[r2SCAN meta-GGA] Ce2FeSb4 [P-4m2, tetragonal]: volume = 27.5 Å³ per atom
[r2SCAN meta-GGA] NaLiV2O6 [C2, monoclinic], nonmagnetic calculation: volume = 13.1 Å³ per atom; vs measured: NaLiV2O6 (C2/c): volume 13.27 Å³/atom (diffraction)